Computed values

With DFT-PBEsol, we obtain for hexagonal YPt2Pb (#194) (compare: mixture) a V_PBEsol of 20.56 Å³/atom and an E_f (PBEsol) of -0.767 eV/atom.
Calculations on Co4ZnAl3 (Im-3m) (compare: mixture) with DFT-PBEsol yield a V_PBEsol of 11.25 Å³/atom and an E_f (PBEsol) of -0.471 eV/atom.
With DFT-PBEsol, we obtain for tetragonal CaSe·2H2O (#99) (compare: mixture) a V_PBEsol of 10.90 Å³/atom and an E_f (PBEsol) of -1.297 eV/atom.
Calculations on tetragonal LiTlO2 (#141) (compare: structure) with DFT-PBEsol yield a V_PBEsol of 11.93 Å³/atom and an E_f (PBEsol) of -1.164 eV/atom.
With DFT-PBEsol, we obtain for monoclinic Na3AsF6 (#12) (compare: mixture) a V_PBEsol of 14.73 Å³/atom and an E_f (PBEsol) of -2.465 eV/atom.
With DFT-PBEsol, we obtain for NiAs-type palladium antimonide (compare: mixture) a V_PBEsol of 20.16 Å³/atom and an E_f (PBEsol) of -0.458 eV/atom. When PdSb (P63/mmc) is measured, the volume is 20.10 Å³/atom (diffraction).
With DFT-PBEsol, we obtain for tetragonal LaIrAs (#109) (compare: mixture) a V_PBEsol of 21.55 Å³/atom and an E_f (PBEsol) of -1.006 eV/atom.
Calculations on monoclinic NaLiB2O4 (#14) (compare: mixture) with DFT-PBEsol yield a V_PBEsol of 9.90 Å³/atom and an E_f (PBEsol) of -2.334 eV/atom.